First-principles data

Co2 Nb1 (Fd-3m), neutral niobium monovacancy (V_Nb), Co-rich case, periodic cell with 24 atoms
functional: PBE
remark: doubtful: it includes the strain energy of another functional's geometry
formation energy E_f: 1.60 eV

ordered Cs0.75K0.25Cl (Im-3m)
functional: PBE
Hill shear modulus: 7.91 GPa
modulus of elasticity (Hill average): 20.25 GPa
frequency of the highest optical mode at Γ in the computed cell: 118.3 cm-1
Voigt-Reuss-Hill Poisson ratio ν_VRH: 0.281
vL (polycrystal): 2.761 km/s
aggregate shear-wave velocity VS: 1.525 km/s

Co1 Fe3 Ni1 Pd1(010) (Amm2), thickness t = 3.7 Å
functional: PBEsol
net spin moment: 1.96 μB/atom

ordered Cd0.5Mg0.25Zn0.25Te (I-4), substitutional aluminum impurity at the cadmium site (Al_Cd) (site 2 of 2), 1 out of 8
functional: HSE06
computed largest energy gap near the Fermi level: 1.444 eV
computed energy gap between occupied and unoccupied states: 0.000 eV
largest local magnetic moment (spin contribution): 0.085 μ_B

Ge2 Pd1 Ru1(010) (Pmn2_1), thickness t = 17.4 Å
functional: LAK
remark: doubtful: it includes the strain energy of another functional's geometry
surface energy per unit area: 1.74 J/m2

Al1 As1 B2 P2 (P3m1)
functional: PET-OMAD-S (machine-learned potential)
Hill shear modulus: 66.59 GPa
modulus of elasticity (Hill average): 166.7 GPa
elastic stiffness coefficient c11: 199.5 GPa
elastic stiffness coefficient c12: 58.25 GPa
elastic stiffness coefficient c13: 55.16 GPa
elastic stiffness coefficient c33: 282.1 GPa

ordered MgSn0.5Ge0.5O3 (R3)
functional: PBE
Hill shear modulus: 80.59 GPa
modulus of elasticity (Hill average): 204.7 GPa
frequency of the highest optical mode at Γ in the computed cell: 628.1 cm-1
E_mix (ref. MgSnO3 and MgGeO3, both R-3): 11.26 meV/atom
Voigt-Reuss-Hill Poisson ratio ν_VRH: 0.270
vL (polycrystal): 7.062 km/s

MnP-type NiGe(110), thickness t = 8.7 Å
functional: PBEsol
density of electronic states g(E) within roughly 0.2 eV on either side of the Fermi level: 0.419 states/eV per atom

S1 Se1 Ti1 (R3m), atomically thin sheet, 1-layer-thick film
functional: PBE+D3(BJ)
ionisation energy: 6.17 eV

NbCo3 (P63/mmc), (0001) surface, 6.2 Å film
functional: RPBE
computed band-gap energy: 0.00 eV

cinnabar-type HgTe, substitutional antimony impurity at the tellurium site (Sb_Te), doped at 1 in 12, biaxially strained by +2.25% in the (0001) plane
functional: PBEsol
energy of substitution: 0.63 eV

ScAlO3 (R3c)
functional: SevenNet-l3i5 (machine-learned potential)
incompressibility: 185 GPa
expt.: ScAlO3 (Pnma): bulk modulus = 218 GPa (isothermal equation of state from diffraction to 5.2 GPa)

cubic CsCdCl3
functional: PBE
Hill shear modulus: 13.98 GPa
modulus of elasticity (Hill average): 36.28 GPa
elastic stiffness coefficient c11: 52.26 GPa
elastic stiffness coefficient c12: 18.68 GPa
elastic stiffness coefficient c44: 12.37 GPa
Voigt-Reuss-Hill Poisson ratio ν_VRH: 0.298

ordered Ta0.5Nb0.5N(11-20) (P-6m2), thickness t = 4.4 Å
functional: PBEsol
mean nearest-neighbor separation: 2.094 Å
vertical distance between the film's topmost and bottommost nuclei: 2.776 Å
shortest interatomic contact: 2.038 Å

ordered Sc0.5Al0.5N (P3m1), substitutional carbon impurity at the nitrogen site (C_N) (site 3 of 6), 1 out of 18
functional: PBE
unit-cell edge length a: 3.320 Å
cell parameter along the c axis: 15.91 Å
mean dopant-site bond length (CN = 4): 2.150 Å
volume change per atom: 0.707 %

Cd2 O8 S1 Se1 (Pm)
functional: MACE-MPA-0 (machine-learned potential)
incompressibility: 53 GPa